Simulation summary

orthorhombic tellurium trioxide (space group Cmcm, #63) was studied in DFT (r2SCAN), where its volume equals 13 Å³/atom. As measured, TeO3 (R-3c) has a volume of 11.27 Å³/atom (diffraction).
Er4Co2NiSi3I (space group P-6m2) was studied in DFT (r2SCAN), where its volume equals 20 Å³/atom.
triclinic LiCu5Mg3Zn4Al4Se16 (space group P1, #1) was studied in DFT (r2SCAN), where its volume equals 22 Å³/atom.
CuHgBe2GaTe5 (space group C2) was studied in r2SCAN+rVV10, where its volume equals 26 Å³/atom.
MnCrHfO7 (space group R-3) was studied in r2SCAN+U+rVV10, where its volume equals 12 Å³/atom.
monoclinic Ti2Te3 (space group Cm, #8) was studied in DFT-PBEsol, where its volume equals 24 Å³/atom.
cubic TlSbO3 (space group Fd-3m, #227) was studied in r2SCAN+rVV10, where its volume equals 15 Å³/atom. Experimentally, TlSbO3 (P6322) has a volume of 17.40 Å³/atom (diffraction).
triclinic Na6Ca4(O2)(SO4)6 (space group P1, #1) was studied in DFT (r2SCAN), where its volume equals 13 Å³/atom.
Within r2SCAN+rVV10, triclinic Cu4Al20TeS31 (space group P1, #1) is found to have a volume of 20 Å³/atom.
Within DFT (r2SCAN), orthorhombic BaCaSmAgO5 (space group Pmc2_1, #26) is found to have a volume of 15 Å³/atom.
orthorhombic La2BiTaO7 (space group Cmcm, #63) was studied in r2SCAN+rVV10, where its volume equals 15 Å³/atom.
Within r2SCAN+U, rhombohedral calcium titanium oxide (space group R-3c, #167) is found to have a volume of 11 Å³/atom. Experimentally, CaTiO3 (Pnma) has a volume of 11.18 Å³/atom (diffraction).
orthorhombic Pd3AsP3Se2 (space group Pbcn, #60) was studied in DFT (r2SCAN), where its volume equals 19 Å³/atom.
orthorhombic Li3Sr2SbO6 (space group Fddd, #70) was studied in DFT (r2SCAN), where its volume equals 12 Å³/atom.
Within r2SCAN+rVV10, monoclinic TaW17TcS35 (space group Cm, #8) is found to have a volume of 18 Å³/atom.
orthorhombic lanthanum aluminum oxide (space group Imma, #74) was studied in DFT (r2SCAN), where its volume equals 11 Å³/atom. Experimentally, LaAlO3 (Pm-3m) has a volume of 11.11 Å³/atom (diffraction).
LuY9Co8Al6 (space group Pm) was studied in DFT (r2SCAN), where its volume equals 20 Å³/atom.
monoclinic K15MgSc2In13SnO32 (space group Cm, #8) was studied in DFT (r2SCAN), where its volume equals 14 Å³/atom.
Within DFT (r2SCAN), monoclinic Bi4MgO9 (space group P2/c, #13) is found to have a volume of 14 Å³/atom.
Zr2Ti19Al39 (space group Pmmm) was studied in DFT (r2SCAN), where its volume equals 16 Å³/atom.
Within DFT (r2SCAN), tetragonal aluminium tantalate (space group I4_1md, #109) is found to have a volume of 10 Å³/atom. When AlTaO4 (C2/m) is measured, the volume is 11.73 Å³/atom (diffraction).
Within DFT (r2SCAN), CuAl2-type iron distannide is found to have a volume of 19 Å³/atom. In the lab, FeSn2 (I4/mcm) shows a volume of 18.97 Å³/atom (diffraction).
rhombohedral beryllium carbonate (space group R-3, #148) was studied in r2SCAN+rVV10, where its volume equals 12 Å³/atom.
monoclinic Nb4WSb4O19 (space group Cc, #9) was studied in DFT (r2SCAN), where its volume equals 13 Å³/atom.